When Hf₂CSi (P6₃/mmc) is calculated with PET-OMAD-S (machine-learned potential), the formation energy is -0.87 eV/atom.
When SrCuO₆I (P312) is calculated with HSE06 (remark: doubtful: two programs disagree under PBEsol), the computed band gap is 2.70 eV.
We ran r²SCAN on GeS₂ (Fdd2) (-1.6% uniaxial strain along [010]) (remark: doubtful: it relaxed to a cell whose proportions differ from the given one's by over 8%; without LO-TO splitting) and found that its highest zone-center phonon is 432 cm-1.
When Mg₂CuInSe₄ (Cm) is calculated with MACE-MPA-0 (machine-learned potential), the formation energy is -0.83 eV/atom.
We ran RPA@r2SCAN on Nb₂B (R3̄m) and found that its formation energy is -0.26 eV/atom.
We ran TPSS on HfMnGe (P6̄2m) (remark: doubtful: it includes the strain energy of another functional's geometry) and found that its formation energy is -0.58 eV/atom.
We ran SCAN+rVV10 on ordered Mg₀.₅Cd₀.₅Sc₄Zr (I4/mmm) (remark: doubtful: it includes the strain energy of another functional's geometry) and found that its energy of mixing from MgSc4Zr and CdSc4Zr in the P4/mmm structure is -12.27 meV/atom.
When NbTi₃Ge₂ (I4mm) is calculated with PET-OMAD-S (machine-learned potential), the volume is 15.9 Å³/atom.
When CaCu (Pm3̄m) is calculated with PET-OMat-S (machine-learned potential), the volume is 22.3 Å³/atom.
When beta-Si3N4 (P63/m) (-1% uniaxial strain along [0001]) is calculated with DD-r2SCANH, the computed smallest direct gap is 7.370 eV. Experiment gives unstrained Si3N4 (cubic spinel, Fd-3m) a band gap of 4.8 eV (powder, soft X-ray absorption and emission spectroscopy).
We ran HSE06+D3 on tetradymite (Te₂Bi₂S) (R3̄m) and found that its computed smallest direct gap is 0.726 eV. In experiments on it, the band gap is 0.22 eV (polycrystal, from the Seebeck coefficient against temperature).
We ran PBEsol+D3(BJ) on AcScTeO6 (P312) (-2% uniaxial strain along [0001]) and found that its volume is 14.2 Å³/atom.
We ran optB88-vdW on RuSi (Pnma) and found that its volume is 13.9 Å³/atom.
When ordered Si₀.₇₅Ge₀.₂₅Cl₂ (Pm) is calculated with HSE06+D3, the density is 2.042 g/cm³, the mean distance to the nearest neighbour is 2.065 Å, the lattice constant a is 6.795 Å, the lattice constant b is 4.026 Å, the lattice constant c is 13.09 Å and the β of the conventional cell is 90.58 °.
When MgBiSbF12 (P1) (+1.5% biaxial strain in the (001) plane) is calculated with r2SCAN+D3(BJ), the lattice constant a is 5.077 Å, the lattice constant b is 5.487 Å, the lattice constant c is 8.587 Å, the density is 4.777 g/cm³, the mean distance to the nearest neighbour is 1.938 Å and the shortest distance from F to its first shell of neighbours is 1.853 Å.
When ZrCu₂Ga (Fm3̄m) is calculated with rMS-RPBEl, the density of states within about 0.2 eV of the Fermi level is 0.289 states/eV per atom and the mean Fermi velocity is 7.727 10⁵ m/s.